Simulation summary

At the PET-OMat-S+D3(BJ) (machine-learned potential) level, In4PAsSb2 (Pmm2, No. 25) ((001) in-plane biaxial strain of -0.5%) shows a volume of 30.8 Å³/atom. According to MS2, PtAu7 (Fm-3m, No. 225) has a volume of 16.6 Å³/atom. At the rVV10 level, α-germanium(II) sulfide shows a volume of 22.1 Å³/atom. When it is measured, the volume is 20.48 Å³/atom (diffraction). At the PET-OMat-S (machine-learned potential) level, K2YBiSe3S (Pm) shows a volume of 29.6 Å³/atom. According to r2SCAN, In3Ti2La (P4/mmm, No. 123) has a volume of 23.0 Å³/atom. According to HSE12s, spinel nickel orthogermanate (pressurized to 16 GPa) has a volume of 9.2 Å³/atom. At the HSE06 level, GaIn3P3As (Pm, No. 6) ((001) in-plane biaxial strain of -0.75%) shows a volume of 24.7 Å³/atom. According to HISS, GaZr6Si (Pm-3, No. 200) has a volume of 20.5 Å³/atom. According to r2SCAN, Be2CuAlTe4 (I-42m) has a volume of 25.0 Å³/atom. According to MACE-MPA-0 (machine-learned potential), Sc3SeTe2 (Immm, No. 71) has a volume of 23.8 Å³/atom. At the PBEsol level, Hg5CdSe2Te4 (Cm, No. 8) (pressurized to 2 GPa) shows a volume of 31.2 Å³/atom. According to HSE06, GaNi2Mg (P4/mmm, No. 123) has a volume of 12.7 Å³/atom. At the PET-OMat-S (machine-learned potential) level, RuMn2Si (F-43m, No. 216) shows a volume of 12.0 Å³/atom. According to PBEsol, SrSiF6 (strontium silicofluoride) (R-3, No. 148) (remark: doubtful: it relaxed to a cell whose proportions differ from the given one's by over 8%) has a volume of 16.0 Å³/atom. At the PET-MAD-S 1.6 (machine-learned potential) level, In4TlI5 (Immm, No. 71) shows a volume of 42.2 Å³/atom. According to r2SCAN, chalcopyrite-type BeSiP2 has a volume of 16.7 Å³/atom.